Crystal; Space group; System; observed; Theory; Cell volume per atom [Å3/atom]
titanium monophosphide (TiP); P63/mmc, No. 194; -; -; DFT-r2SCAN; 15.5
Cs12Pb11GaBr24Cl12; Cm, No. 8; -; -; HSEsol; 35.8
Ti3Cu2; I4/mmm; -; -; revTPSS; 14.5
Zr4GeN2; Cmcm; -; -; DFT-r2SCAN; 15.6
Bi4SeS5; P21/m; -; -; r²SCAN+rVV10; 25.6
Mg2AgAl; Cmcm, No. 63; -; -; DFT-r2SCAN; 18.8
Mn4RuGe3; P-31m; -; -; DFT-r2SCAN; 14.5
Ta3Si4; I4/mmm, No. 139; -; -; DFT-r2SCAN; 15.1
CrTiN2; R-3m, No. 166; -; -; r²SCAN+rVV10; 9.1
LaCo10Ga3; Fmm2, No. 42; -; -; DFT-r2SCAN; 13.3
tantalum diphosphide (TaP2); C2/m, No. 12; -; -; DFT-r2SCAN; 15.9
LaRh2Ge; Cmcm; -; -; DFT-r2SCAN; 19.6
ZrTi2N4; Pnma, No. 62; -; -; DFT-r2SCAN; 10.3
BaHfN2; P4/nmm, No. 129; -; -; DFT-PBEsol; 17.5
LaTi2Rh2; I4/mmm, No. 139; -; -; DFT-r2SCAN; 19.9
Ni2TiIn; Fm-3m, No. 225; -; -; DFT-r2SCAN; 13.9
1T-chromium disulfide; -; -; -; r²SCAN+rVV10; 17.2
Tl2HgTe2; Pnma; no spin; -; r²SCAN+rVV10; 33.8
Ti8Al4CN3; P-3m1; -; -; DFT-r2SCAN; 13.2
Ag2Ga2Al7BS16; C2, No. 5; -; -; DFT-HSE06; 21.1
SrCoOS; P63mc, No. 186; -; -; r²SCAN+rVV10; 18.2
CuHg2BSe4; I-4, No. 82; -; -; r²SCAN+rVV10; 22.1
K2SrTa2O7; I4/mmm; -; volume = 14.42 Å³/atom (diffraction); r²SCAN+rVV10; 14.2
Ti2VO4; P4322, No. 95; -; -; r²SCAN+U; 11.3
CaAu6Ge2; P6/mmm, No. 191; -; -; DFT-r2SCAN; 21.8
AlTa11N12; R32, No. 155; -; -; DFT (LDA); 10.3
antifluorite dicalcium stannide; -; -; -; r²SCAN+rVV10; 35.4
UCo4B; P6/mmm; -; -; DFT-r2SCAN; 11.9
Hf2Zr3N4; C2/m, No. 12; -; -; DFT-r2SCAN; 13.2
LiSrN; P42/mmc, No. 131; -; -; DFT-r2SCAN; 18.0
La3B2N5; P21/c, No. 14; -; volume = 13.70 Å³/atom (diffraction); DFT-r2SCAN; 13.7
CaAg11V12F72; C2/m, No. 12; -; -; DFT-r2SCAN; 14.8